DFT results

ScNbGe2 [Amm2] by PET-OMat-S (machine-learned potential) → cell volume per atom 18 Å³/atom
Fe2Co3PtNi2 [Pmmm] by GGA-PBEsol → cell volume per atom 11 Å³/atom
Pd2SeTe [P-6m2], -1% isotropic strain within the (0001) plane by GGA-PBE → average DOS within approximately ±0.2 eV of the Fermi level 0.543 states/eV per atom, E_strain 1.717 meV atom⁻¹, average in-plane stress (σxx + σyy)/2 (tensile > 0) -1.387 GPa
Hf4TiSe10, sheet, +1% biaxial strain in its plane by r²SCAN → ionization potential 5.9 eV
MoTaSnSe6 [P3m1], at 4 GPa by LDA → average DOS within approximately ±0.2 eV of the Fermi level 0.355 states/eV per atom
Pb2NbWO6 [P4/mmm], at 8 GPa by r²SCAN → cell volume per atom 13 Å³/atom
zinc-blende InP [F-43m] by Vashishta (force field) (remark: without LO-TO splitting) → highest phonon wavenumber at q = 0 (without LO–TO splitting) 320 cm⁻¹; vs lab value: highest zone-centre phonon = 308.2 cm⁻¹ (zincblende, 4.2 K, quoted from earlier work)
NbCo2 [P-3m1] by MACE-MPA-0 (machine-learned potential) → cell volume per atom 14 Å³/atom; vs lab value: NbCo2 (Fd-3m): volume = 12.95 Å³/atom (diffraction)